Calculated properties

GaAl₂BN₄ (space group Fmm2) by mBJ -> electron effective mass 0.46 electron masses
Ag₂AuSn (space group Pmm2) by LDA (VWN) -> density of states within about 0.2 eV of the Fermi level 0.279 states/eV per atom
ScCu₂InO₄ (space group C2/m), -1% biaxial strain in the (001) plane by LDA (remark: doubtful) -> hole mass (harmonic mean over directions) 2.950 m_e
rock-salt YTe (space group Fm-3m) by GGA-PBEsol -> volume 28.0 Å³ per atom; vs experiment: volume 28.57 Å³/atom (diffraction)
Ge₄SSe₃ (space group Pm) by rev-vdW-DF2 -> electron effective mass 0.24 electron masses
Al3InSb2As2 (space group Pmm2) by SevenNet-l3i5 (machine-learned potential) -> shear modulus (Hill average) 20.25 GPa, Young's modulus (Hill average) 53.93 GPa, Poisson's ratio (Hill average) 0.332, Vickers hardness (empirical estimate) 3.058 GPa, longitudinal speed of sound in a polycrystal 4.330 km/s, transverse speed of sound in a polycrystal 2.174 km/s
WMo₃S₈ (space group Pmm2) by GW (G0W0 from PBE) -> computed smallest direct gap 1.868 eV
ZrPtS₄ (space group P2/m), -1.5% biaxial strain in the (100) plane by PBE+D3(BJ) -> volume 19.4 Å³ per atom
WMoS4, sheet, +1.5% biaxial strain in its plane by LDA+SOC -> electron affinity 4.51 eV
Cd2SeTe (space group P3m1) by HSE06@PBE -> computed band gap 0.79 eV
TaC (space group P-6m2), on the lattice of TaN by GGA-PBEsol -> density of states within about 0.2 eV of the Fermi level 0.753 states/eV per atom, mean Fermi velocity 4.020 10⁵ m/s
TaVS₅ (space group I4mm) by PET-OMAD-S (machine-learned potential) (remark: without LO-TO splitting) -> highest zone-center phonon 511 cm⁻¹
In₂AlP₃ (space group P3m1) by HSE06@PBE -> computed band gap 1.95 eV
VTiTe4 (space group P2/m) by rVV10 -> magnetic moment 0.23 μB per atom
zinc-blende GaN (space group F-43m), on the lattice of AlN by r²SCAN (remark: without LO-TO splitting) -> highest zone-center phonon 627 cm⁻¹; vs experiment: unstrained GaN (F-43m): highest zone-centre phonon 552 cm⁻¹
ScTa (space group P-3m1) by PBE+D3(BJ)-ATM+SOC -> formation energy 0.20 eV per atom
MoSeS (molybdenum sulfoselenide) (space group P3̄m1) by LDA -> hole mass (harmonic mean over directions) 0.813 m_e
CuMnP (space group P4/nmm), +1.2% uniaxial strain along [100] by WC -> density of states within about 0.2 eV of the Fermi level 0.263 states/eV per atom, largest spin moment on one atom 3.072 μB
MoTiS₄, freestanding sheet by GGA-PBEsol -> density of states within about 0.2 eV of the Fermi level 0.545 states/eV per atom
LiNi (space group Pm3̄m) by SevenNet-l3i5 (machine-learned potential) -> volume 10.7 Å³ per atom
Na2AgSbO4 (space group P-6m2) by SevenNet-0 (machine-learned potential) (remark: without LO-TO splitting) -> highest zone-center phonon 715 cm⁻¹
thortveitite-type indium digermanate (space group C2/m), +1.6% uniaxial strain along [100], other dimensions held by HSE06@PBE -> computed smallest direct gap 3.357 eV; vs experiment: unstrained In2Ge2O7 (C2/m): band gap 4.43 eV
Be₁₅Nb₆Ni₈ (space group Fm3̄m) by GGA-PBE -> volume 10.6 Å³ per atom
MoIr9 (space group P-6m2) by rev-vdW-DF2 -> density of states within about 0.2 eV of the Fermi level 1.071 states/eV per atom
C₅Si₇ (space group P3m1), at 1.5 GPa by MEAM (force field) -> volume 11.6 Å³ per atom
Ga₃PSb₂ (space group Imm2), -2.4% biaxial strain in the (010) plane by WC -> volume 24.8 Å³ per atom
InAgSi2O6 (space group I-42m) by MACE-MPA-0 (machine-learned potential) -> volume 9.6 Å³ per atom
HfSnS₄ (space group C2/m), -1.2% uniaxial strain along [001] by LDA (remark: doubtful) -> density of states within about 0.2 eV of the Fermi level 0.105 states/eV per atom
D022 VAl3 (space group I4/mmm), +3.6% biaxial strain in the (001) plane by r²SCAN -> strain normal to the (001) plane -1.389 %
AgPb₃ (space group P6₃/mmc) by MACE-MPA-0 (machine-learned potential) -> formation energy 0.09 eV per atom
WRuSi₄ (space group C2/m) by LDA -> density 8.494 g/cm³, mean distance to the nearest neighbour 2.546 Å, lattice constant a 8.287 Å, lattice constant b 3.261 Å, lattice constant c 6.188 Å, β of the conventional cell 111.7 °
Hf₄ZrCN₄ (space group Imm2), -1.6% biaxial strain in the (001) plane by r²SCAN -> longest distance from C to its first shell of neighbours 2.288 Å, strain normal to the (001) plane 1.052 %